Calculated properties

Q: What does r2SCAN give for TcMoS₂Br₂ [Imm2, no. 44]?
A: The enthalpy of formation is -0.76 eV atom⁻¹.

Task: estimate the r2SCAN result for the rhenium beryllium silicide Re₂BeSi₃ [I4/mmm, no. 139].
Answer: bulk modulus K 251 GPa

Task: estimate the PBE result for ordered Ba₀.₅Ca₀.₅ [Pm-3m, no. 221].
Answer: magnetic moment 0.00 μB per atom

Q: What does r2SCANh give for the potassium actinium tin sulfide KAc₃SnS₇ [P6₃, no. 173]?
A: The magnetic moment is 0.00 μB per atom.

Experiment gives VSr2O4 (I4/mmm) a bulk modulus of 135 GPa (powder, Vinet fit).
Task: estimate the r2SCAN result for alpha-VSr₂O₄ [I4/mmm, no. 139].
Answer: bulk modulus K 148 GPa

Task: estimate the r2SCAN result for anti-Ruddlesden-Popper Ba4Sb2O [I4/mmm].
Answer: bulk modulus K 38 GPa

Experimentally, KVO3 (Pbcm) has a volume of 15.87 Å³/atom (diffraction).
Task: estimate the r2SCAN+rVV10 result for the potassium vanadium oxide KVO₃ [P2₁, no. 4].
Answer: V/N 15.4 A^3/atom

Q: What does HSE06 give for Sr2LuTa3O11 [P21/m]?
A: The calculated direct gap Eg^dir is 5.58 eV, the calculated Eg (with SOC) is 5.49 eV, the ρ is 8.25 g/cc and the decomposition energy (negative if stable) is 31 meV atom⁻¹.

Q: What does r2SCAN give for V2OS2 [I4/mmm]?
A: The V/N is 17.3 A^3/atom.

Experiment gives Mn2SiO4 (orthorhombic, Pnma) an ordered moment of 5 μB (for Mn, 4.2 K).
Q: What does r2SCAN+U give for Mn₂SiO₄ [I-42d, no. 122]?
A: The maximum local magnetic moment is 4.09 μ_B, the μ0M is 0.00 T and the energy by which FM order is favored over the best competing order is -48 meV per magnetic atom.

Q: What does r2SCAN+rVV10 give for the cesium lead sulfide Cs₂Pb₃S₄ [C2/c, no. 15]?
A: The ρ is 5.70 g/cc and the atomization energy per atom is 3.47 eV atom⁻¹.

Experimentally, Na2MnCl4 (Pbam) has a density of 2.54 g/cm³ (Sr2PbO4 type, single crystal, X-ray density).
Task: estimate the PBE result for the sodium manganese chloride Na₂MnCl₄ [Pbam, no. 55].
Answer: ρ 2.47 g/cc, decomposition energy (negative if stable) 18 meV atom⁻¹ and atomization energy per atom 3.21 eV atom⁻¹

Task: estimate the r2SCAN+U result for BaFeSi2O6 [P-1].
Answer: magnetic moment 0.00 μB per atom

Task: estimate the r2SCAN result for the barium palladium phosphide BaPdP [P2₁3, no. 198].
Answer: ρ 6.34 g/cc, decomposition energy (negative if stable) -97 meV atom⁻¹, atomization energy per atom 4.28 eV atom⁻¹ and electronic density of states at the Fermi level N(EF) 0.31 per eV per atom

Task: estimate the r2SCAN result for the mercury iron fluoride HgFeF₆ [P-1, no. 2].
Answer: maximum local magnetic moment 3.11 μ_B, μ0M 0.00 T and energy by which FM order is favored over the best competing order -4 meV per magnetic atom

Task: estimate the HSE06 result for the calcium magnesium cadmium phosphide CaMg₃Cd₂P₄ [P-3m1, no. 164].
Answer: calculated direct gap Eg^dir 2.00 eV

Q: What does r2SCAN give for the thallium copper niobium sulfide Tl₃Cu₃Nb₂S₈ [C2, no. 5]?
A: The high-frequency dielectric constant ε∞ (r2SCAN) is 6.81.

Q: What does r2SCAN give for LuMg₃ intermetallic [R-3m, no. 166]?
A: The ρ is 4.26 g/cc, the decomposition energy (negative if stable) is 24 meV atom⁻¹, the atomization energy per atom is 2.38 eV atom⁻¹ and the electronic density of states at the Fermi level N(EF) is 0.88 per eV per atom.

Task: estimate the r2SCAN result for the lithium lanthanum copper arsenide Li₂LaCuAs₂ [P3m1, no. 156].
Answer: enthalpy of formation -1.03 eV atom⁻¹

Q: What does r2SCAN+U give for the strontium tantalum vanadium oxide Sr₂TaVO₆ [I4/m, no. 87]?
A: The maximum local magnetic moment is 1.47 μ_B, the μ0M is 0.00 T and the energy by which FM order is favored over the best competing order is -32 meV per magnetic atom.

Q: What does r2SCAN give for the ytterbium scandium arsenide YbScAs₂ [R-3m, no. 166]?
A: The ρ is 6.86 g/cc, the decomposition energy (negative if stable) is -11 meV atom⁻¹, the atomization energy per atom is 4.46 eV atom⁻¹ and the electronic density of states at the Fermi level N(EF) is 1.03 per eV per atom.

Task: estimate the r2SCAN+rVV10 result for LiRbSb₂O₆ [P-31m, no. 162].
Answer: shear modulus μ 30 GPa and Young modulus 77 GPa

Q: What does PBE give for the cesium nickel palladium fluoride Cs₂NiPdF₆ [Fm-3m, no. 225]?
A: The V/N is 16.2 A^3/atom.

Task: estimate the PBE result for the bismuth manganese fluoride BiMn₃F₁₂ [R-3, no. 148].
Answer: V/N 16.5 A^3/atom

Q: What does HSE06 give for BeP2O5F2 [Pbcm]?
A: The calculated Eg is 7.74 eV.

Task: estimate the r2SCAN+rVV10 result for Y2TeI2 [R-3m].
Answer: enthalpy of formation -1.52 eV atom⁻¹

Q: What does r2SCAN+U give for the iron niobium oxide FeNbO₃ [Pnma, no. 62]?
A: The ρ is 5.87 g/cc, the decomposition energy (negative if stable) is 204 meV atom⁻¹ and the electronic density of states at the Fermi level N(EF) is 0.13 per eV per atom.

Task: estimate the r2SCAN result for the protactinium osmium iridium boride Pa₂Os₂Ir₄B [I4/mmm, no. 139].
Answer: enthalpy of formation -0.72 eV atom⁻¹

Task: estimate the r2SCAN result for Ta3Ni6Si2 [Im-3m].
Answer: enthalpy of formation -0.48 eV atom⁻¹

Q: What does r2SCAN give for LaRh₃Pb₂ intermetallic [P6/mmm, no. 191]?
A: The V/N is 21.2 A^3/atom.

Task: estimate the r2SCAN result for the aluminum protactinium molybdenum oxide AlPaMoO₇ [R3m, no. 160].
Answer: V/N 22.4 A^3/atom

Task: estimate the r2SCAN result for the potassium copper selenide KCuSe [P6₃/mmc, no. 194].
Answer: calculated Eg 0.61 eV